{"compound": "PtNiCu2", "space_group": "R3m", "system": "under biaxial strain of +1% in the (10-10) plane", "method": "GGA-PBEsol", "net magnetic moment μ [μB/atom]": 0.10}
{"compound": "Sn3V2S2Se8", "space_group": "P3m1", "method": "DFT-LDA", "net magnetic moment μ [μB/atom]": 0.15}
{"compound": "LiCoTaO4", "space_group": "P4_322", "method": "PBE+U", "net magnetic moment μ [μB/atom]": 0.00}
{"compound": "Fe3Ge", "space_group": "Pm-3m", "method": "PW91", "net magnetic moment μ [μB/atom]": 1.59, "measured": "saturation moment per atom 1.65 μB (cubic)"}
{"compound": "CrGeTe3 (CGT)", "system": "2D form, in the unit cell of CrSiTe3", "method": "RPBE", "net magnetic moment μ [μB/atom]": 0.60}
{"compound": "CoNiAl2", "space_group": "Cmcm", "system": "+2% biaxial strain in the (001) plane, other dimensions held", "method": "GGA-PBE", "net magnetic moment μ [μB/atom]": 0.14}
{"compound": "PdNi", "space_group": "Pmmn", "system": "moments aligned ferromagnetically", "method": "DFT-LDA", "net magnetic moment μ [μB/atom]": 0.51}
{"compound": "CoAg", "space_group": "Amm2", "method": "SCAN", "net magnetic moment μ [μB/atom]": 0.89}
{"compound": "NiCu", "space_group": "P-6m2", "method": "r2SCAN meta-GGA", "remark": "doubtful", "net magnetic moment μ [μB/atom]": 0.13}
{"compound": "hexagonal gadolinia", "system": "under biaxial strain of +2% in the (0001) plane", "method": "WC", "net magnetic moment μ [μB/atom]": 2.80}
{"compound": "EuAl2Si2", "space_group": "P-3m1", "system": "in the unit cell of CaAl2Si2", "method": "GGA-PBE", "net magnetic moment μ [μB/atom]": 1.37, "measured": "unstrained EuAl2Si2 (P-3m1): saturation moment per atom 1.4 μB (single crystal, in a saturating field, 2 K, SQUID magnetisation)"}
{"compound": "Ru5Co", "space_group": "P-3m1", "method": "WC", "net magnetic moment μ [μB/atom]": 0.18}
{"compound": "Al2RuFeO6", "space_group": "R3", "system": "under biaxial strain of +0.75% in the (0001) plane", "method": "GGA-PBEsol", "remark": "doubtful", "net magnetic moment μ [μB/atom]": 0.33}
{"compound": "CrPCl", "system": "2D form, in-plane uniaxial ε = +2%, ⊥ shortest lattice translation", "method": "HSEsol", "net magnetic moment μ [μB/atom]": 0.67}
{"compound": "LiAgNi2O4", "space_group": "P2/m", "method": "WC", "net magnetic moment μ [μB/atom]": 0.18}
{"compound": "BaFe2HfO6", "space_group": "R-3c", "method": "PBE+U", "net magnetic moment μ [μB/atom]": 0.00}